Computed values

At the PBEsol level, BaSrSbI in R3m shows an average volume per atom of 41 Å³ per atom.
According to r²SCAN, substitutional Cu on the Cd site (Cu$_{Cd}$) (next to 1 S and 3 Te) in CdZn$_3$S$_3$Te in P3m1, no. 156 (1 out of 6) has a unit-cell parameter a of 3.944 Å, a c of 26.68 Å, an average nearest-neighbor distance at the 4-coordinate dopant site of 2.474 Å and a change in average atomic volume of -2.012 %.
At the PBEsol level, substitutional Au on the Co site (Au$_{Co}$) in Zr$_5$CoPb$_3$ in P6$_3$/mcm, no. 193 (1 out of 4) shows a mean density of states in a window of roughly ±0.4 eV centred on E$_F$ of 0.857 states/eV per atom, a spin polarization near the Fermi level of 0.43 %, a total magnetic moment per cell of 1.406 Bohr magnetons and a highest spin magnetic moment among all atomic sites of 0.449 Bohr magnetons.
At the r²SCAN level, a neutral S vacancy defect (v$_{S}$) in CuIn$_2$S$_2$Se$_2$ in C2, no. 5 (35-site supercell) shows a mean radial displacement of the defect's first coordination shell (positive outward) of 0.793 Å and a maximum host-atom displacement of 0.906 Å.
At the r²SCAN level, RuSn$_2$ in I4/mcm, no. 140 shows a unit-cell parameter a of 6.381 Å and a c of 5.767 Å. Experiment gives RuSn2 (I4/mcm) a = 6.389, c = 5.693 Å (diffraction).
At the PET-MAD-S 1.6 (machine-learned potential) level, VMoP$_2$ in P$\bar{3}$m1, no. 164 (remark: without LO-TO splitting) shows a maximum zone-center phonon frequency (no LO-TO splitting) of 439 cm⁻¹.
According to EAM (force field), the (100) surface of Ag7Cu2 in C2/m (17.3 Å film) has a surface energy σ of 1.1 J/m².
At the r²SCAN level, the (100) surface of Au3In4Sn2 in I-4m2 (7.0 Å film) (remark: doubtful: the cell's symmetry or starting geometry may have kept it from a lower structure) shows a surface energy σ of 0.6 J/m².
At the HSE06 level, the (110) face of Mg$_4$ZnIn$_5$ in P4/mmm, no. 123 (8.9 Å thick layer) (remark: doubtful: it includes the strain energy of another functional's geometry) shows a surface energy σ of 0.6 J/m².
According to r²SCAN, neutral Li at an interstitial site in Sr2ScRuO6 (strontium scandium ruthenium oxide) in R-3 (30-atom supercell, referenced to the pure elements) (remark: not the ground state) has a defect formation enthalpy ΔH$_f$ of -0.3 eV.
According to r²SCAN, MgV2P2O10 in C2/m has a highest spin magnetic moment among all atomic sites of 0.788 Bohr magnetons.
According to SevenNet-l3i5 (machine-learned potential), Cs$_2$TeI$_4$ in I4/mmm, no. 139 has a bulk modulus B$_0$ of 7 GPa.
According to PBEsol, the (110) face of CrPt$_5$ in P4/mmm, no. 123 (5.7 Å thick layer) (remark: doubtful) has a mean density of states in a window of roughly ±0.2 eV centred on E$_F$ of 1.338 states/eV per atom, a spin polarization near the Fermi level of 6.90 % and a highest spin magnetic moment among all atomic sites of 2.795 Bohr magnetons.
According to r²SCAN, substitutional Pd on the Ru site (Pd$_{Ru}$) in LaRuSi$_2$ in P2$_1$/m, no. 11 (1 out of 8) has a unit-cell parameter a of 4.540 Å, a cell parameter along the b axis of 4.133 Å, a c of 8.383 Å, an average nearest-neighbor distance at the 5-coordinate dopant site of 2.494 Å and a change in average atomic volume of 0.447 %.
At the PET-OMat-S+D3(BJ) (machine-learned potential) level, the (010) face of SrI$_2$ in Pbca, no. 61 (22.7 Å thick layer) shows a surface energy σ of 0.3 J/m².
At the PBEsol level, a neutral O vacancy (site 1 of 4) in RbLiCd3O4 in Cm (27-atom cell) shows a calculated largest eigenvalue gap in the neighborhood of the Fermi level of 1.237 eV and a calculated ε(lowest unoccupied) − ε(highest occupied) of 1.237 eV.
At the r²SCAN level, YFeIn5 in P4/mmm shows a mean density of states in a window of roughly ±0.4 eV centred on E$_F$ of 0.374 states/eV per atom and a highest spin magnetic moment among all atomic sites of 2.592 Bohr magnetons.
At the r²SCAN level, the (11$\bar{2}$0) face of Sn$_2$AsTe in R$\bar{3}$m, no. 166 (4.2 Å thick layer) shows a mean density of states in a window of roughly ±0.2 eV centred on E$_F$ of 0.289 states/eV per atom.
According to LDA, a (10-10) film of Zr6CO2 (about 15 Å thick (on the ordered crystal's own axes), with Se for the outermost O) has a calculated band gap of 0.0 eV.
At the HSE06 level, the (110) face of BaCuBi in I4$_1$md, no. 109 (6.6 Å thick layer) shows an ionization energy of 3.7 eV.
At the r²SCAN+D3(BJ)-ATM level, substitutional As on the Te site (As$_{Te}$) (site 1 of 2) in TiTe$_2$ in P6$_3$mc, no. 186 (1 out of 16) shows a substitutional energy of 0.7 eV.
According to PBEsol, a neutral Al vacancy defect (v$_{Al}$) (site 3 of 3) in Fe$_3$Al$_5$ in P4/mmm, no. 123 (Al-rich case, periodic cell with 32 atoms) has a defect formation enthalpy ΔH$_f$ of 2.6 eV.
At the AM05 level, the (10$\bar{1}$0) face of AgAlO$_2$ in P6$_3$/mmc, no. 194 (10.0 Å thick layer) (remark: doubtful: it includes the strain energy of another functional's geometry) shows a surface energy σ of 1.1 J/m².
At the PBEsol level, the (010) face of Nb$_8$Fe in Fmmm, no. 69 (14.5 Å thick layer) shows a surface energy σ of 2.5 J/m².